Computed values

Q: What does WC give for Y3Ni2MnAl3 in P-62m (spins up-up-down)?
A: The computed bandgap energy is 0.0 eV.

Q: What does LDA give for TaCsAs2O8 in C2/m?
A: The computed bandgap energy is 3.3 eV.

Task: estimate the LAK result for AuCs5O2Te in P4/mmm.
Answer: computed bandgap energy 1.0 eV

Task: estimate the LDA result for ordered TiGe0.4Si0.6 in P2/m (at 4.5 GPa).
Answer: computed bandgap energy 0.0 eV

Q: What does r2SCAN give for GaZnAgSe3 in Cm?
A: The computed bandgap energy is 0.5 eV.

Q: What does r2SCAN give for Ni2MnAs in P4/mmm (-0.8% biaxial strain in the (001) plane)?
A: The computed bandgap energy is 0.0 eV.

Q: What does PBEsol give for ZrNbCoSi2 in I-4m2?
A: The computed bandgap energy is 0.0 eV.

Task: estimate the PBEsol result for Y4Ba3O9 in R3 (+2% biaxial strain in the (10-10) plane).
Answer: computed bandgap energy 3.4 eV
Experimentally, unstrained Y4Ba3O9 (R3) has a band gap of 5.59 eV (powder, diffuse reflectance).